Simulation summary

| compound | symmetry | system | experimental value | theory | remark | result |
|---|---|---|---|---|---|---|
| stishovite (silica) | P4_2/mnm, #136 | (100) slab, 8.5 Å thick film | SiO2 (phase not stated): mean surface energy = 0.287 J/m² | PBEsol | - | surface energy γ 1.6 J m⁻² |
| GeAsSe | Pnna | sheet, 2 layers | - | PBE+D3(BJ) | - | directional harmonic mean hole mass ⟨1/m_h*⟩⁻¹ 0.985 m0 |
| Ba2Ni5Ge4 (100) | C2/m, #12 | 5.4 Å thick film | - | PBEsol | doubtful | DOS within ~0.2 eV of E_F 0.771 states/eV per atom |
| gold(I) bromide | P4_2/ncm, #138 | Pt-for-Au substitution, 6.25% Pt doping | - | rev-vdW-DF2 | doubtful | total spin moment per cell 0.312 μB; maximum local spin moment 0.108 μB |
| Pb2STe | R-3m, #166 | neutral antisite S on the Te sublattice, 28-site supercell, all Δμ = 0 relative to the elemental phases | - | PBE | - | E_f -0.1 eV |
| rutile tin dioxide | - | F-for-O substitution, biaxial ε_∥ = +3% on (001), 25% F | - | r²SCAN | - | calculated energy separation between the highest filled and lowest empty states 0.000 eV |
| W2Mo2Se5Te3 | P3m1 | - | - | HSE06@PBE | - | calculated max. energy gap near E_F 0.819 eV; calculated energy separation between the highest filled and lowest empty states 0.819 eV |
| wurtzite gallium nitride | - | neutral N monovacancy, biaxially strained by +2% in the (0001) plane, cell of 36 atoms | - | PBEsol | - | mean radial displacement of the defect's first coordination shell (positive outward) -0.039 Å; maximum host-atom displacement Δr_max 0.116 Å |
| CoFe (11-20) | R-3m, #166 | 8.7 Å thick film | - | PBE | - | DOS within ~0.2 eV of E_F 1.208 states/eV per atom; spin polarisation in the vicinity of the Fermi level -48.12 %; maximum local spin moment 2.824 μB |
| TiSnSe4 | C2/m, #12 | - | - | PBE+D3(BJ) | - | ΔE_f -0.7 eV atom⁻¹ |
| orthorhombic dinickel silicide (100) | - | 7.4 Å thick film | - | PBE | doubtful: it includes the strain energy of another functional's geometry | surface energy γ 1.8 J m⁻² |
| CsRbMnF6 | F-43m, #216 | Sb-for-Mn substitution, substitution level 1/4 | - | PBEsol | - | total spin moment per cell 9.999 μB; maximum local spin moment 3.011 μB |
| Cd2Hg2S3Se | P3m1 | (11-20) surface, 4.3 Å film | - | PBE | - | surface energy γ 0.2 J m⁻² |
| chalcopyrite zinc germanium phosphide (110) | - | 3.9 Å thick film | - | PBE | - | surface energy γ 0.6 J m⁻² |
| SnBiSbTe4 | R3m | sheet, 2 layers | - | optB88-vdW | doubtful | conduction band minimum below the vacuum level 4.6 eV |
| Mg3Zn2O5 (010) | Immm, #71 | 4.3 Å thick film | - | PBE+D3(BJ) | - | calculated energy gap 2.3 eV |
| ScAlIn2O6 | R3, #146 | - | - | PBEsol | - | θ_D from the mean sound velocity 567.3 K |
| BiSbS3 | - | free-standing 2D crystal | - | PBE | - | calculated energy gap 0.7 eV |
| B2 RhAl | Pm-3m | (110) surface, 8.5 Å film | - | PBE | - | mean NN distance 2.562 Å; separation of the film's two opposite outermost atomic planes 6.468 Å; minimum interatomic distance 2.523 Å |
| 2H-molybdenum ditelluride | P6_3/mmc, #194 | free-standing 2D crystal, 2L | MoTe2 (P63/mmc): electron affinity = 4.14 eV (film, 5.6 nm, UPS valence edge combined with the Tauc gap) | rVV10 | - | conduction band minimum below the vacuum level 4.0 eV |
| Au2CdInSn | P-6m2 | - | - | PBE | - | DOS within ~0.4 eV of E_F 0.354 states/eV per atom |
| PtPdSe3Te | P21 | - | - | rev-vdW-DF2 | - | ΔE_f -0.2 eV atom⁻¹ |
| 4H-germanium (0001) | - | slab thickness 19.7 Å, H-passivated | - | PBEsol | - | VBM depth below vacuum 4.2 eV |
| SnGe2SeTe2 | P3m1, #156 | neutral Sn monovacancy, simulation box of 24 atoms | - | LDA | - | calculated max. energy gap near E_F 0.432 eV; calculated energy separation between the highest filled and lowest empty states 0.000 eV |